DFT results

Ga4BAs5 (space group I-4m2), -1% uniaxial strain along [100] / GFN1-xTB (tight binding) (remark: without LO-TO splitting) / ω_max(Γ) 514 cm-1
InAl3AsSb3 (space group Amm2) / PBEsol (remark: without LO-TO splitting) / ω_max(Γ) 337 cm-1
In6Al2O (space group Fm-3m) / HSE03 (remark: without LO-TO splitting) / ω_max(Γ) 177 cm-1
MgPd5As (space group P4/mmm) / AM05 (remark: without LO-TO splitting) / ω_max(Γ) 272 cm-1
YTi2N3 (space group I4/mmm), under 3 GPa / r2SCAN (remark: without LO-TO splitting) / ω_max(Γ) 617 cm-1
MoPt2-type WPt2, (001) in-plane biaxial strain of +1% / r2SCAN (remark: without LO-TO splitting) / ω_max(Γ) 189 cm-1
TiTaSi (space group P4/nmm) / PET-OMAD-S (machine-learned potential) (remark: without LO-TO splitting) / ω_max(Γ) 381 cm-1
Ga3TeSe2 (space group Cm), (001) in-plane biaxial strain of +1% / PET-OMAD-S+D3(BJ) (machine-learned potential) (remark: without LO-TO splitting) / ω_max(Γ) 296 cm-1
CsRbThSrS4 (space group P2/m) / PBEsol (remark: without LO-TO splitting) / ω_max(Γ) 285 cm-1
ScCd2 (space group P6/mmm) / PET-MAD-S 1.6 (machine-learned potential) (remark: without LO-TO splitting) / ω_max(Γ) 162 cm-1
SrAg2GeP (space group I4mm) / MACE-MPA-0 (machine-learned potential) (remark: without LO-TO splitting) / ω_max(Γ) 317 cm-1
In3Al3Sb2As4 (space group P3m1) / HSE06 (remark: without LO-TO splitting) / ω_max(Γ) 371 cm-1
Cu3Al (space group I4/mmm) / LDA (remark: without LO-TO splitting) / ω_max(Γ) 324 cm-1
Sc2SbSe (space group R-3m) / LDA (remark: without LO-TO splitting) / ω_max(Γ) 253 cm-1
SrGa2O4 (space group Fd-3m), on the lattice of SrSc2O4 / r2SCAN (remark: without LO-TO splitting) / ω_max(Γ) 620 cm-1
CaAuZn2Si (space group I4mm) / PBEsol (remark: without LO-TO splitting) / ω_max(Γ) 342 cm-1
CsZnTlCl4 (space group I4mm) / r2SCAN (remark: without LO-TO splitting) / ω_max(Γ) 244 cm-1
B20 RuGe (space group P213), [111] axis strained uniaxially by +2% / BEEF-vdW (remark: without LO-TO splitting) / ω_max(Γ) 285 cm-1
AlSb (space group F-43m), -1.5% biaxial strain in the (110) plane / r2SCAN (remark: without LO-TO splitting) / ω_max(Γ) 324 cm-1 [measured: unstrained AlSb (F-43m): highest zone-centre phonon = 319 cm⁻¹ (infrared reststrahlen reflectivity)]
Hf2ZrSSe5 (space group Cm), (001) in-plane biaxial strain of +1% / r²SCAN+D3(BJ) (remark: without LO-TO splitting) / ω_max(Γ) 289 cm-1
CuSc3As2Te2 (space group P-4m2) / HSE06 (remark: without LO-TO splitting) / ω_max(Γ) 279 cm-1
Rb2Mg2AsSb (space group P4mm) / PET-OMat-S (machine-learned potential) (remark: without LO-TO splitting) / ω_max(Γ) 263 cm-1
PtAg3 (space group P63/mmc) / PBEsol (remark: without LO-TO splitting) / ω_max(Γ) 191 cm-1
LaRhAs (space group I41md), -0.75% biaxial strain in the (001) plane / HSE06 (remark: without LO-TO splitting) / ω_max(Γ) 246 cm-1